Computed values

When monoclinic indium monoselenide [No. 12] is calculated with PET-OMAD-S+D3(BJ) (machine-learned potential), the lowest optical phonon at the zone centre (negative if imaginary) is 43.52 cm⁻¹.
When ordered Ta2.5Nb0.5Sb [No. 115] (under biaxial strain of +2% in the (001) plane) is calculated with PET-OMAD-S (machine-learned potential), the volume is 18.5 Å³ per atom.
We ran optB88-vdW on O5TiW [No. 6] (under biaxial strain of +2% in the (001) plane) and found that its hole mass (harmonic mean over directions) is 1.978 m_e.
When a sheet of InGaSe2 (+0.75% biaxial strain in its plane) is calculated with PBEsol, the energy relative to the unstrained cell is 0.696 meV/atom and the mean in-plane stress, positive in tension is 0.587 N/m.
We ran PET-OMat-S (machine-learned potential) on LiMn4O8 [No. 166] (remark: without LO-TO splitting) and found that its highest zone-center phonon is 581 cm⁻¹.
We ran PBEsol on Co3GeSi2 [Cmmm] (-2% biaxial strain in the (010) plane) (remark: doubtful) and found that its energy relative to the unstrained cell is 6.233 meV/atom.
When NiPtW2 [No. 47] is calculated with SevenNet-l3i5 (machine-learned potential), the volume is 14.7 Å³ per atom.
We ran PBE on ordered Sn0.5Ge0.5Se [No. 166] (+1.5% axial strain in the [1-100] direction) and found that its volume is 25.4 Å³ per atom.
We ran LDA on GeN2OSi [No. 8] and found that its shortest distance from Si to its first shell of neighbours is 1.625 Å and its longest distance from Si to its first shell of neighbours is 1.731 Å.
In experiments on Co (Fm-3m) at ambient pressure, the volume is 11.13 Å³/atom (291 K, diffraction). We ran PBE on Co [Fm-3m] (at 5 GPa) and found that its volume is 10.6 Å³ per atom.
When In6P3As2Sb [P-4m2] (+4.5% shear strain between [100] and [001]) is calculated with PBEsol, the mean distance to the nearest neighbour is 2.588 Å, the shortest distance from Sb to its first shell of neighbours is 2.745 Å and the longest distance from Sb to its first shell of neighbours is 2.793 Å.
When a sheet of WS2 (on the lattice of WSe2) is calculated with PW91, the electron affinity is 4.68 eV.
When ordered Sn0.4Ge0.6S0.2Se0.8 [No. 8] (under biaxial strain of +0.5% in the (001) plane) is calculated with r2SCAN, the calculated smallest direct gap is 0.224 eV.
We ran PBEsol on TiPdSi2 [P21/m] and found that its volume is 14.7 Å³ per atom.
When SbNb2AsO10 [Pm] (+2.4% biaxial strain in the (001) plane) is calculated with PET-OMAD-S (machine-learned potential), the energy relative to the unstrained cell is 13.31 meV/atom and the mean in-plane stress, positive in tension is 6.833 GPa.
We ran MACE-MPA-0 (machine-learned potential) on GeO2Zn [No. 36] and found that its formation energy is -1.25 eV per atom.
When In2Ni [No. 225] is calculated with LDA (remark: without LO-TO splitting), the highest zone-center phonon is 191 cm⁻¹.
When GaInO3 [R32] is calculated with LDA (remark: doubtful: it includes the strain energy of another functional's geometry), the formation energy is -1.99 eV per atom.
When a sheet of GaTe is calculated with PBE, the electron affinity is 3.88 eV.
When ordered Ga0.5Al0.5P [No. 160] is calculated with PET-OMat-S (machine-learned potential), the volume is 20.9 Å³ per atom.
When rock-salt MgS [Fm-3m] (+1.8% shear strain between [001] and [110]) is calculated with PET-MAD-S 1.6 (machine-learned potential), the energy relative to the unstrained cell is 0.968 meV/atom and the shear stress is 1.000 GPa.
When ordered Hf0.5Ti0.5Se2 [No. 164] (+3% axial strain in the [11-20] direction) is calculated with r2SCAN+D3(BJ), the volume is 23.9 Å³ per atom.
When C6GeSi5 [No. 157] (under biaxial strain of +1% in the (10-10) plane) is calculated with HSE06, the calculated smallest direct gap is 3.195 eV.
We ran PBE+U on MgMnZr2O6 [R3] and found that its magnetic moment is 0.00 μB per atom.